Formula & Space group & System & Functional & Remark & Electron affinity χ [eV] & experimental value \\
\hline
PbTiBr$_{6}$ & R3 & nanosheet, 4L & rSCAN & doubtful & 5.88 & - \\
cubic BAs & - & (110)-oriented surface, 20.4 Å thick & HSE06@PBE & - & 4.34 & - \\
ZrO$_{2}$ & - & thin (001)-oriented layer, approximately 8 Å thick & r2SCAN meta-GGA & - & 1.85 & - \\
3R-MoS$_{2}$ & - & nanosheet, 2L & DFT-LDA & doubtful & 4.51 & MoS2 (P63/mmc): electron affinity = 4 eV \\
Na$_{3}$SbS$_{4}$ & I-43m & (001)-oriented surface, 7.1 Å thick & DFT-LDA & - & 4.40 & - \\
Pt3SSe5 & - & sheet & HSE06 hybrid DFT & doubtful & 4.05 & - \\
GaAlN$_{2}$ & P3m1 & (11-20)-oriented surface, 6.2 Å thick & DFT-LDA & - & 3.79 & - \\
rhombohedral WS$_{2}$ & - & nanosheet, 4L & DFT-LDA & doubtful & 3.82 & - \\
Hg2SeTe & R3m & (11-20) surface, 4.6 Å film & RPBE & - & 3.53 & - \\
SrCa$_{4}$S$_{5}$ & R-3m & (11-20)-oriented surface, 4.0 Å thick & GGA-PBEsol & - & 2.00 & - \\
MnBr2 & - & sheet & PBE+U & - & 3.15 & - \\
Cd2HgS2Se & P3m1 & (11-20) surface, 4.3 Å film & GGA-PBE & - & 4.09 & - \\
MgZn$_{2}$O$_{3}$ & P3m1 & (11-20)-oriented surface, 9.8 Å thick & PBE+D3(BJ) & - & 4.05 & - \\
TaNbAsP & Imm2 & (010)-oriented surface, 3.4 Å thick & GGA-PBE & - & 4.75 & - \\
MgO & Fm-3m & (110) surface, 13.4 Å film & GGA-PBEsol & - & 2.52 & MgO (Fm-3m): electron affinity = 1 eV \\
corundum-type In$_{2}$O$_{3}$ & - & (0001)-oriented surface, 9.8 Å thick & GGA-PBE & - & 5.10 & In2O3 (Ia-3): electron affinity = 4.3 eV \\
beta-Ga2O3 & C2/m & (100) surface, 6.1 Å film & r2SCAN meta-GGA & - & 4.79 & electron affinity = 4 eV (single crystal, (100) face, photoemission spectroscopy) \\
Sn$_{3}$SSe$_{5}$ & P31m & nanosheet, 1-layer & rev-vdW-DF2 & doubtful & 5.50 & - \\
CrSiTe3 & R-3 & sheet, 1 layer & HSE06 hybrid DFT & - & 4.32 & - \\
wurtzite ZnSe & - & (10-10)-oriented surface, 3.4 Å thick & HSE06@PBE & - & 3.06 & ZnSe (F-43m): electron affinity = 4.09 eV (approximate value) \\
tetragonal HfO$_{2}$ & - & (101)-oriented surface, 11.9 Å thick & GGA-PBEsol & - & 2.68 & HfO2 (phase not stated): electron affinity = 2.5 eV \\
MgSiO$_{3}$ & C2/m & (100)-oriented surface, 6.2 Å thick & HSE06@PBE & - & 2.40 & - \\
InGaSSe & - & sheet & r2SCAN meta-GGA & doubtful & 3.86 & - \\
Ge3H & - & sheet, with F for the outermost H & HSE06 hybrid DFT & - & 6.65 & - \\
Bi$_{2}$Te$_{3}$ & R-3m & nanosheet, 3L & HSE06@PBE & - & 4.29 & Bi2Te3 (R-3m): electron affinity = 5.2 eV \\
Zn2NCl & Pna21 & (100) surface, 9.1 Å film & GGA-PBEsol & - & 3.92 & - \\
AlAs & - & (110)-oriented surface, 4.1 Å thick & PBE+D3(BJ) & - & 3.74 & AlAs (F-43m): electron affinity = 3.5 eV (300 K) \\
AlB$_{3}$N$_{4}$ & - & nanosheet & PBE+D3 & - & 1.52 & - \\
Sn$_{2}$SSe$_{3}$ & P2$_{1}$/m & nanosheet, 2L & PBEsol+D3(BJ) & - & 5.27 & - \\
rhombohedral Bi2Se3 & R-3m & sheet, 2 layers & rSCAN & - & 5.08 & - \\
Zn$_{2}$PBr & P3m1 & nanosheet, 2L & PBEsol+D3(BJ) & doubtful & 4.04 & - \\
GaTe & - & nanosheet & GGA-PBEsol & - & 3.82 & - \\